Computed values

vdW-DF run on Ga1 S1 (space group R-3m, rhombohedral), isolated sheet, 1L finished: ionisation energy = 6.1 eV; vs experimental value: Ga1 S1 (P63/mmc): ionisation energy 6.5 eV
HSE06@PBE run on Sb3Ga3Se6Te2S, sheet (remark: doubtful) finished: ionisation energy = 4.8 eV
PBEsol+D3(BJ) run on ordered Sn0.5Ge0.5SSe (space group P2/m, monoclinic), isolated sheet, 2L finished: ionisation energy = 5.8 eV
PBE run on 2H-AlP (10-10), d_slab = 16.7 Å finished: ionisation energy = 5.7 eV
HSE06@PBE run on ordered Sn0.5Ge0.5Se (space group Pmc2_1, orthorhombic), isolated sheet, 2L (remark: doubtful) finished: ionisation energy = 5.0 eV
PBE0@PBE run on ordered In0.5Ga0.5P (1 1 0) (space group Pmn2_1, orthorhombic), d_slab = 7.1 Å finished: ionisation energy = 5.0 eV
PBEsol run on Ru1 Se2 (0 0 1) (space group Pa-3, cubic), d_slab = 8.9 Å finished: ionisation energy = 5.0 eV
revPBE run on monoclinic ZrO2 (0 1 0) (space group P2_1/c, monoclinic), d_slab = 7.9 Å finished: ionisation energy = 3.7 eV
PBE+D2 run on Sb2 Sn1 Te4 (space group R-3m, rhombohedral), isolated sheet, 2L finished: ionisation energy = 4.6 eV
PBEsol run on GeSiO4 (space group Pmn21), (010) surface, 17.3 Å film finished: ionisation energy = 8.3 eV
HSE06 run on ordered Cd0.2Hg0.8S (1 0 0) (space group Imm2, orthorhombic), d_slab = 8.3 Å finished: ionisation energy = 6.2 eV
LAK run on h-MgO (space group P63/mmc), (11-20) surface, 8.7 Å film finished: ionisation energy = 5.6 eV; vs experimental value: MgO (Fm-3m): ionisation energy 6.7 eV (MIES)
PBEsol run on Al2 As2 In1 P1 (0 1 0) (space group Cm, monoclinic), d_slab = 8.1 Å finished: ionisation energy = 5.3 eV
PBE run on zinc-blende InN (1 1 0), d_slab = 5.4 Å finished: ionisation energy = 5.2 eV
AM05 run on ordered Cd0.5Hg0.5Te (11-20) (space group P3m1, trigonal), d_slab = 9.2 Å finished: ionisation energy = 5.1 eV
PBE+D4 run on γ-GaSe (space group R3m), sheet, 3 layers finished: ionisation energy = 5.3 eV; vs experimental value: GaSe (P-6m2): ionisation energy 5.4 eV (ultraviolet photoemission in ultrahigh vacuum)